First-principles data

Calculations on Al4PAs2Sb (Pm, #6) with PET-MAD-S 1.6 (machine-learned potential) (remark: without LO-TO splitting) yield a highest-frequency Γ mode without LO–TO splitting of 397 cm-1.
With LDA, we obtain for AlB2N3 (P63mc, #186) (under biaxial strain of -0.5% in the (0001) plane) (remark: without LO-TO splitting) a highest-frequency Γ mode without LO–TO splitting of 1258 cm-1.
With MACE-MPA-0 (machine-learned potential), we obtain for NaLiTaNbO6 (R3) (remark: without LO-TO splitting) a highest-frequency Γ mode without LO–TO splitting of 896 cm-1.
Calculations on B1 LiH (-1.5% uniaxial deformation along [110]) with PBE+D3(BJ) (remark: without LO-TO splitting) yield a highest-frequency Γ mode without LO–TO splitting of 714 cm-1. Experiment gives unstrained LiH (Fm-3m) a highest zone-centre phonon of 592.4 cm⁻¹.
Calculations on MoSSe (P63mc, #186) (under biaxial strain of +0.8% in the (0001) plane) with MACE-MPA-0+D3(BJ) (machine-learned potential) (remark: without LO-TO splitting) yield a highest-frequency Γ mode without LO–TO splitting of 428 cm-1. In experiments on MoSSe (Janus 2H-type monolayer, P3m1), the highest zone-centre phonon is 441 cm⁻¹ (monolayer, 298 K, Raman).
With PET-MAD-S 1.6+D3(BJ) (machine-learned potential), we obtain for CuAlSSe (Cc, #9) (remark: without LO-TO splitting) a highest-frequency Γ mode without LO–TO splitting of 432 cm-1.
With SevenNet-l3i5 (machine-learned potential), we obtain for LiNi2Tl (P63/mmc, #194) (remark: without LO-TO splitting) a highest-frequency Γ mode without LO–TO splitting of 375 cm-1.
With PET-OMat-S (machine-learned potential), we obtain for Zn2SSe (R3m) (remark: without LO-TO splitting) a highest-frequency Γ mode without LO–TO splitting of 285 cm-1.
With r²SCAN, we obtain for cubic Li3Bi (under uniaxial strain of -2.25% in the [111] direction, other dimensions fixed) (remark: without LO-TO splitting) a highest-frequency Γ mode without LO–TO splitting of 342 cm-1.
With PET-MAD-S 1.6+D3(BJ) (machine-learned potential), we obtain for CaZnAsI (P3m1, #156) (remark: without LO-TO splitting) a highest-frequency Γ mode without LO–TO splitting of 280 cm-1.
With PET-OMat-S (machine-learned potential), we obtain for HfGeO4 (I-4m2, #119) (remark: without LO-TO splitting) a highest-frequency Γ mode without LO–TO splitting of 716 cm-1.
Calculations on zinc-blende GaSb (F-43m, #216) with r²SCAN (remark: without LO-TO splitting) yield a highest-frequency Γ mode without LO–TO splitting of 221 cm-1. When it is measured, the highest zone-centre phonon is 225.6 cm⁻¹ (zinc blende, Raman scattering).
Calculations on NiAg3 (Pm-3m) with PET-OMat-S (machine-learned potential) (remark: without LO-TO splitting) yield a highest-frequency Γ mode without LO–TO splitting of 185 cm-1.
Calculations on 4H-Ge (under biaxial strain of +1.5% in the (0001) plane) with LDA (remark: without LO-TO splitting) yield a highest-frequency Γ mode without LO–TO splitting of 277 cm-1. Experimentally, unstrained Ge (Fd-3m) has a highest zone-centre phonon of 301 cm⁻¹ (Raman spectroscopy).
Calculations on Be (P63/mmc, #194) (pressure: 8 GPa) with GGA-PBEsol (remark: without LO-TO splitting) yield a highest-frequency Γ mode without LO–TO splitting of 756 cm-1.
Calculations on SrHgPBr (Pmm2) (-2% uniaxial strain along [010]) with PBE+D3(BJ) (remark: without LO-TO splitting) yield a highest-frequency Γ mode without LO–TO splitting of 325 cm-1.
With GFN1-xTB (tight binding), we obtain for an ultrathin sheet of C (under an in-plane biaxial strain of -2.4%) (remark: without LO-TO splitting) a highest-frequency Γ mode without LO–TO splitting of 1662 cm-1.
With SevenNet-l3i5 (machine-learned potential), we obtain for Bi2CTe (Cm, #8) (remark: without LO-TO splitting) a highest-frequency Γ mode without LO–TO splitting of 400 cm-1.
Calculations on zinc-blende CdTe (+2.4% uniaxial deformation along [001]) with PET-OMat-S+D3(BJ) (machine-learned potential) (remark: without LO-TO splitting) yield a highest-frequency Γ mode without LO–TO splitting of 142 cm-1. As measured, unstrained CdTe (F-43m) has a highest zone-centre phonon of 141 cm⁻¹ (Raman scattering).
With GGA-PBEsol, we obtain for α-Ti (P63/mmc) (remark: without LO-TO splitting) a highest-frequency Γ mode without LO–TO splitting of 192 cm-1.
With MACE-MPA-0 (machine-learned potential), we obtain for In3AlO6 (R3, #146) (remark: without LO-TO splitting) a highest-frequency Γ mode without LO–TO splitting of 607 cm-1.
Calculations on SrBiSbO6 (P312, #149) with GGA-PBEsol (remark: without LO-TO splitting) yield a highest-frequency Γ mode without LO–TO splitting of 627 cm-1.
With MACE-MPA-0 (machine-learned potential), we obtain for CoPt7Ni6 (C2/m, #12) (remark: without LO-TO splitting) a highest-frequency Γ mode without LO–TO splitting of 215 cm-1.
Calculations on Li2TaNbO6 (P4/m, #83) with SevenNet-l3i5 (machine-learned potential) (remark: without LO-TO splitting) yield a highest-frequency Γ mode without LO–TO splitting of 859 cm-1.
Calculations on Sr2MgMoO6 (I4/m) with GGA-PBE (remark: without LO-TO splitting) yield a highest-frequency Γ mode without LO–TO splitting of 780 cm-1.
With SevenNet-l3i5 (machine-learned potential), we obtain for cubic BaTiO3 (remark: without LO-TO splitting) a highest-frequency Γ mode without LO–TO splitting of 455 cm-1. Experimentally, BaTiO3 (P4mm) has a highest zone-centre phonon of 515 cm⁻¹ (single crystal, Raman).
With LDA, we obtain for In2GaAlO6 (Cm, #8) (remark: without LO-TO splitting) a highest-frequency Γ mode without LO–TO splitting of 757 cm-1.
Calculations on Ti3Nb3Al2C4 (P-3m1, #164) with SevenNet-l3i5 (machine-learned potential) (remark: without LO-TO splitting) yield a highest-frequency Γ mode without LO–TO splitting of 680 cm-1.
Calculations on rutile-type VF2 ((001) biaxial strain, ε∥ = +1%, ε⊥ = 0) with MACE-MPA-0 (machine-learned potential) (remark: without LO-TO splitting) yield a highest-frequency Γ mode without LO–TO splitting of 415 cm-1.
Calculations on β-BaCu2S2 (+1% uniaxial deformation along [100]) with PET-MAD-S 1.6 (machine-learned potential) (remark: without LO-TO splitting) yield a highest-frequency Γ mode without LO–TO splitting of 293 cm-1.
Calculations on Ge3Si (P3m1, #156) (under biaxial strain of -0.75% in the (0001) plane) with PET-OMat-S (machine-learned potential) (remark: without LO-TO splitting) yield a highest-frequency Γ mode without LO–TO splitting of 387 cm-1.
With PET-MAD-S 1.6 (machine-learned potential), we obtain for WTiSi2 (Pmm2, #25) (remark: without LO-TO splitting) a highest-frequency Γ mode without LO–TO splitting of 421 cm-1.